alpha-Al2O3 (R-3c): calculated and measured properties

Volume. Calculations give 8.869 Å³/atom with RPBE, 8.703 Å³/atom with PBE+rVV10L, 8.58 Å³/atom with AM05, 8.564 Å³/atom with GGA-PBEsol, 8.46 Å³/atom with PBE0, 8.9 Å³/atom with BLYP, 8.32 Å³/atom with LDA, 8.61 Å³/atom with B3LYP, 8.46 Å³/atom with HSE, 8.69 Å³/atom with optB88-vdW, 8.5 Å³/atom with r²SCAN, 8.62 Å³/atom with vdW-DF-cx, 8.337 Å³/atom with rigid-ion Morse (force field) and 8.76 Å³/atom with GGA-PBE. Experiment gives 8.53 Å³/atom (diffraction) and 8.50 Å³/atom (diffraction).